crystal; symmetry; method; energy of formation [eV per atom]; measured
Sr16V7SiO32; P-1; r2SCAN+U; -3.03; -
Ba₃HoCr₄(PO₄)₈; C2, no. 5; r2SCAN+U; -2.72; -
ZnAlON; Pmc21; DFT-r2SCAN; -1.70; -
La₅TcSn₂; Ibam, no. 72; r2SCAN+rVV10; -0.57; -
Ni₇AsP₂; I4/mmm, no. 139; DFT-r2SCAN; -0.38; -
PtAg₂; P3̄m1, no. 164; DFT-r2SCAN; -0.06; -
wolframite nickel tungsten oxide; -; r2SCAN+rVV10; -2.04; formation enthalpy = -1130 kJ/mol (298 K, Kubaschewski's thermochemical tables)
Mg₃Zn₁₁; P6̄m2, no. 187; DFT-r2SCAN; -0.02; -
Y17Bi6InO36; P1; HSEsol; -2.97; -
nickel(III) oxide hydroxide; Cm, no. 8; r2SCAN+U+rVV10; -0.99; NiO(OH) (phase not stated): formation enthalpy = -391.2 kJ/mol, or -1.014 eV/atom (298 K)
C14 Laves phase MgZn₂; -; DFT-r2SCAN; -0.17; formation enthalpy = -32.7 kJ/mol (MgZn2 type (C14), 298 K)
angelellite (Fe4O3(AsO4)2); P-1; r2SCAN+U; -1.59; -
Al₄(P₂S₆)₃; C2, no. 5; HSE06+D3; -0.63; -
MoCd₈Zn₇Si₁₆P₃₂; I4̄, no. 82; DFT-r2SCAN; -0.29; -
Sr5Si2N6; P212121; DFT-r2SCAN; -1.18; -
WMn₃Ni₁₂; Im3̄m, no. 229; DFT-r2SCAN; -0.16; -
olivine-type LiScSiO₄; -; DFT-r2SCAN; -3.23; -
InGaSeS; P-3m1; r2SCAN+rVV10; -0.67; -
ErMoB₃; P2₁/m, no. 11; DFT-r2SCAN; -0.69; -
NbWB₂; Amm2, no. 38; DFT-r2SCAN; -0.63; -
Tm₃Au₃Sb₄; I4̄3d, no. 220; DFT-r2SCAN; -0.87; -
ZnGaAlO4; Imma; DFT-HSE06; -2.32; -
WAl31Bi16P16; C2; r2SCAN+rVV10; -0.23; -
Bi₂In₄Se₉; P2₁/m, no. 11; HSE06+D3; -0.56; -
monoclinic zirconium(IV) molybdate; C2/c, no. 15; DFT-HSE06; -2.35; -
Ti3ZnN; Cmcm; DFT-r2SCAN; -1.00; -
Mn₄Fe₃Al; Immm, no. 71; DFT-r2SCAN; -0.06; -
Hf₃SiN₂; P6₃/mmc, no. 194; DFT-PBEsol; -1.45; -
YCuIn; P6̄2m, no. 189; r2SCAN+rVV10; -0.51; -
NaHgI₃; C2/c, no. 15; r2SCAN+rVV10; -0.76; -
SrZnSnSe₄; Ama2, no. 40; DFT-r2SCAN; -1.10; -
Ca₇SnSi₈Te₈O₄₈; P312, no. 149; r2SCANh; -2.23; -